Computed values

We ran DFT-r2SCAN on WC-type NTa (+1.2% strain applied along the [0001] axis) and found that its DOS near EF (about ±0.2 eV) is 0.027 states/eV per atom, its E(ε) − E(0) is 3.851 meV atom⁻¹ and its stress along the uniaxial loading direction (positive for tension) is 9.485 GPa.
We ran DFT-PBE on face-centered cubic Rh and found that its DOS near EF (about ±0.2 eV) is 1.382 states/eV per atom, its mean magnitude of the group velocity on the Fermi surface is 5.811 10⁵ m/s, its arithmetic mean of the Voigt and Reuss shear moduli is 147.9 GPa, its Young's modulus (Voigt–Reuss–Hill average) is 371.2 GPa, its C11 is 401.4 GPa and its C12 is 178.6 GPa. When it is measured, the shear modulus is 153 GPa, the Young's modulus is 386 GPa (293 K, 99% purity), the C11 is 413 GPa (fcc, 300 K) and the C12 is 193.5 GPa (single crystal, 300 K).